With HSE06, we obtain for trigonal Al2GaInP4 [P3m1, trigonal] a calculated smallest direct gap of 1.970 eV.
Calculations on rhombohedral Pb3Sn2Se2Te3 [R3m, rhombohedral] with revPBE0 yield a calculated smallest direct gap of 1.238 eV.
Calculations on orthorhombic Cu2GeSSe2 [Cmc2_1, orthorhombic] with LC-ωPBE yield a calculated smallest direct gap of 6.011 eV.
Calculations on hexagonal CuLuO2 [P6_3/mmc, hexagonal] with DD-r2SCANH+SOC yield a calculated smallest direct gap of 4.661 eV.
Experimentally, unstrained CuBS2 (I-42d) has a band gap of 3.61 eV (powder, UV-Vis diffuse reflectance). With HSE06, we obtain for tetragonal CuBS2 [I-42d, tetragonal] (uniaxial strain ε = +1.5% along [001]) a calculated smallest direct gap of 2.890 eV.
With PBEsol, we obtain for ZnWN2 [P63/mmc] (-0.75% biaxial strain in the (10-10) plane) a calculated smallest direct gap of 1.641 eV.
With HSE06+D3(BJ), we obtain for rhombohedral molybdenum disulfide (-0.8% (0001) biaxial strain) a calculated smallest direct gap of 2.310 eV.
With HSE06, we obtain for MgHgZn2Te4 [R3m] a calculated smallest direct gap of 1.290 eV.
With revPBE0, we obtain for rhombohedral SrB2PtO6 [R-3, rhombohedral] (under 6 GPa pressure) a calculated smallest direct gap of 5.109 eV.
Calculations on triclinic PbC2N2S2 [P-1, triclinic] with DD-r2SCANH+SOC yield a calculated smallest direct gap of 3.997 eV.
With LAK, we obtain for orthorhombic Ti2HfGeO8 [Imm2, orthorhombic] (using the HfSn2GeO8 cell parameters) a calculated smallest direct gap of 1.848 eV.
With r2SCAN+D3(BJ), we obtain for monoclinic SnHf2SSe5 [Cm, monoclinic] (uniaxial strain ε = +3% along [010]) a calculated smallest direct gap of 0.656 eV.
With DD-r2SCANH, we obtain for monoclinic BiSbTe5 [Cm, monoclinic] a calculated smallest direct gap of 0.718 eV.
Calculations on rhombohedral In2ScLaO6 [R-3, rhombohedral] (using the LaAlIn2O6 cell parameters) with HSE06 yield a calculated smallest direct gap of 4.857 eV.
With PBEsol0, we obtain for AlB2N3 [I-4m2] (at 3 GPa) a calculated smallest direct gap of 5.660 eV.
With HSEsol, we obtain for tetragonal Ga2AgNaTe4 [I-4, tetragonal] (-2.25% (001) biaxial strain) a calculated smallest direct gap of 1.712 eV, an energy relative to the unstrained cell of 3.448 meV/atom and a mean in-plane stress, positive in tension of -0.805 GPa.